Computed values

Measurements on unstrained N2OSi2 (Cmc21) find a volume of 11.70 Å³/atom (diffraction). PBE+D3(BJ) gives N2OSi2 (Cmc21) (+2% biaxial strain parallel to (001)) a volume of 12.2 Å³ per atom.

r²SCAN+rVV10 predicts that CuC5N3H4S (P21) (at 4 gigapascals) has a volume of 9.7 Å³ per atom.

In experiments on Mg (P63/mmc) at ambient pressure, the volume is 23.79 Å³/atom (diffraction). DFT-PBE predicts that hcp Mg (at 1 gigapascals) has a volume of 22.3 Å³ per atom.

DFT-PBE predicts that BiLiO6Pb2 (P4/mmm) has a volume of 15.3 Å³ per atom.

MACE-MPA-0+D3(BJ) (machine-learned potential) predicts that NaSb2NbO6 (P4mm) (at 4 GPa) has a volume of 13.9 Å³ per atom.

DFT-r2SCAN gives As2Ga4PSb (Pm) (-1.5% biaxial strain parallel to (100)) a volume of 23.0 Å³ per atom.

When Ag3Sn (Pmmn) is measured, the volume is 18.49 Å³/atom (diffraction). DFT-PBE predicts that ε-Ag3Sn (Pmmn) has a volume of 19.4 Å³ per atom.

In the lab, HfN (Fm-3m) shows a volume of 11.53 Å³/atom (diffraction). PET-OMAD-S (machine-learned potential) gives HfN (P63/mmc) a volume of 11.3 Å³ per atom.

DFT-PBE gives CsCl-type BeNi a volume of 8.9 Å³ per atom.

DFT-PBEsol gives Br5KPb2 (I4/mcm) a volume of 31.4 Å³ per atom.

DFT-PBE gives O6Sr2TiZr (P4/mmm) (at 5 gigapascals) a volume of 13.0 Å³ per atom.

DFT-PBEsol predicts that Al2AsP (Cm) (-0.5% uniaxial deformation along [100]) has a volume of 21.6 Å³ per atom.

DFT-PBE gives InLiTe2 (R3m) a volume of 34.2 Å³ per atom.

PBE+D3(BJ) predicts that In4SSe3 (R3m) (-2.4% biaxial strain parallel to (0001)) has a volume of 27.7 Å³ per atom.

DFT-PBE predicts that FeGePtSi (P21) (remark: doubtful) has a volume of 13.7 Å³ per atom.

PET-MAD-S 1.6 (machine-learned potential) gives AsGa5N4 (I-4m2) a volume of 13.2 Å³ per atom.

DFT-PBE gives cubic double perovskite O6Pb2SbSc (-0.5% biaxial strain parallel to (111)) (remark: doubtful: the cells may differ in a second way, such as a distortion that only some of them made, so their differences needn't come from the stated change) a volume of 13.8 Å³ per atom.

PBE+U predicts that K2Sb2Co2O7 (C2/m) has a volume of 19.1 Å³ per atom.

GFN1-xTB (tight binding) predicts that Al3In2NP4 (Cm) (+1% biaxial strain parallel to (010)) has a volume of 21.5 Å³ per atom.

In experiments on LuIn3 (Pm-3m), the volume is 23.59 Å³/atom (diffraction). r²SCAN+SOC predicts that LuIn3 (Pm-3m) has a volume of 23.7 Å³ per atom.

PET-OMAD-S (machine-learned potential) predicts that Si5C3Ge2 (R3m) (+2% biaxial strain in the (0001) plane) has a volume of 14.2 Å³ per atom.

SevenNet-l3i5 (machine-learned potential) predicts that VCoB2 (I-4m2) has a volume of 8.5 Å³ per atom.

In experiments on CsCl (Fm-3m), the volume is 43.24 Å³/atom (diffraction). PBE+D3(BJ) predicts that rock-salt CsCl (Fm-3m) has a volume of 42.2 Å³ per atom.

WC gives GaIn4P3Sb2 (R3m) (-1.5% biaxial strain parallel to (11-20)) a volume of 27.9 Å³ per atom.

PET-OMat-S (machine-learned potential) gives AsCCsY2 (P4mm) a volume of 34.9 Å³ per atom.

DFT-PBEsol gives Ge2SnSe2Te (Imm2) a volume of 24.9 Å³ per atom.

DFT-r2SCAN gives InGa4AlN6 (P3m1) a volume of 11.9 Å³ per atom.

In experiments on IIn (Cmcm), the volume is 37.20 Å³/atom (diffraction). MACE-MPA-0 (machine-learned potential) predicts that IIn (Cmcm) has a volume of 40.1 Å³ per atom.

DFT-PBE predicts that Co2Rh (P-6m2) (-1% uniaxial deformation along [0001]) has a volume of 12.2 Å³ per atom.

DFT (LDA) gives HgTe4Zn3 (Amm2) (-1% uniaxial deformation along [010]) a volume of 28.8 Å³ per atom.

WC predicts that L10 NiPt (P4/mmm) (at 8 gigapascals) has a volume of 12.5 Å³ per atom.

DFT-PBEsol predicts that GeSi5W3 (Cm) has a volume of 13.6 Å³ per atom.